Calculated properties

DFT-PBE gives hexagonal BaTe [No. 194] a formation energy of -1.79 eV per atom. As measured, BaTe (Fm-3m) has a formation enthalpy of -64.4 kcal/mol (298 K).
DFT (r2SCAN) predicts that monoclinic Na$_5$Sc$_3$Mo$_2$Te$_{10}$ [No. 12] has a formation energy of -1.04 eV per atom.
DFT (r2SCAN) gives cubic MnZr$_3$N$_4$ [No. 221] a formation energy of -1.63 eV per atom.
hybrid DFT (HSE06) predicts that trigonal BaMg$_2$F$_6$ [No. 162] has a formation energy of -3.81 eV per atom.
DFT-PBE predicts that orthorhombic NaMg$_2$MnTe$_4$ [No. 31] has a formation energy of -0.57 eV per atom.
DFT-PBE predicts that CsCl-type CsBr [No. 221] has a formation energy of -1.77 eV per atom. Experimentally, it has a formation enthalpy of -2.05 eV/atom (298 K).
DFT (r2SCAN) predicts that monoclinic Na$_2$Ti$_3$O$_7$ [No. 11] has a formation energy of -3.02 eV per atom. When it is measured, the formation enthalpy is -3481.9 kJ/mol (monoclinic, 298 K).
DFT (r2SCAN) gives monoclinic Zn$_2$Ni$_3$FeO$_8$ [No. 12] a formation energy of -1.36 eV per atom.
DFT (r2SCAN) gives monoclinic LiOsO$_4$ [No. 12] a formation energy of -1.32 eV per atom.
DFT (r2SCAN) gives monoclinic LaYCl$_6$ [No. 11] a formation energy of -2.69 eV per atom.
DFT (r2SCAN) gives trigonal Ba$_2$As [No. 164] a formation energy of -1.09 eV per atom.
r²SCAN+U+rVV10 gives rhombohedral Ca$_4$CoO$_5$ [No. 160] a formation energy of -2.83 eV per atom.
DFT-PBE predicts that marcasite FeS2 [Pnnm] has a formation energy of -0.53 eV per atom. When it is measured, the formation enthalpy is -169.5 kJ/mol (marcasite, 298 K).
r²SCAN+rVV10 gives rhombohedral Bi$_2$F$_9$ [No. 148] a formation energy of -2.04 eV per atom.
DFT-PBE predicts that cubic Tl$_3$VS$_4$ [No. 217] has a formation energy of -0.63 eV per atom.
r²SCAN+rVV10 predicts that cubic perovskite CsMgCl3 [Pm-3m] has a formation energy of -2.34 eV per atom.
PBE0 predicts that cubic Rb$_2$KFeF$_6$ [No. 225] has a formation energy of -2.88 eV per atom.
DFT (r2SCAN) gives hexagonal TaOsSi [No. 189] a formation energy of -0.58 eV per atom.
DFT (r2SCAN) predicts that hexagonal RhSb [No. 194] has a formation energy of -0.52 eV per atom.
DFT (r2SCAN) gives MnFePd2 [P4/mmm] a formation energy of -0.25 eV per atom.
DFT (r2SCAN) predicts that D022 TaPd$_3$ [No. 139] has a formation energy of -0.48 eV per atom. In the lab, it shows a formation enthalpy of -0.3742 eV/atom (direct synthesis calorimetry at 1473 K).
DFT-PBE predicts that tetragonal SmRu$_2$Ge$_2$ [No. 139] has a formation energy of -0.64 eV per atom.
DFT (r2SCAN) gives Ba3WO6 [R-3c] a formation energy of -2.90 eV per atom.
DFT (r2SCAN) gives tetragonal HgCdSiTe$_4$ [No. 82] a formation energy of -0.26 eV per atom.
DFT (r2SCAN) gives orthorhombic YPt$_2$GaGe [No. 67] (ISPIN = 1) a formation energy of -1.01 eV per atom.
r²SCAN+rVV10 predicts that rhombohedral Sr$_3$ScP$_3$ [No. 161] has a formation energy of -1.37 eV per atom.
DFT (r2SCAN) predicts that tetragonal CoBeB [No. 107] has a formation energy of -0.07 eV per atom.
r²SCAN+rVV10 predicts that orthorhombic Rb$_2$Te$_5$ [No. 63] has a formation energy of -0.64 eV per atom.
DFT (r2SCAN) gives monoclinic Zr$_3$Os$_4$CuBe [No. 12] a formation energy of -0.35 eV per atom.
r²SCAN+U predicts that tetragonal K$_2$MoBr$_4$ [No. 123] has a formation energy of -1.43 eV per atom.
DFT (r2SCAN) gives tetragonal PdCu$_2$ [No. 139] a formation energy of -0.10 eV per atom.
r²SCAN+U predicts that SnFeSr2O5 [Ima2] has a formation energy of -2.40 eV per atom.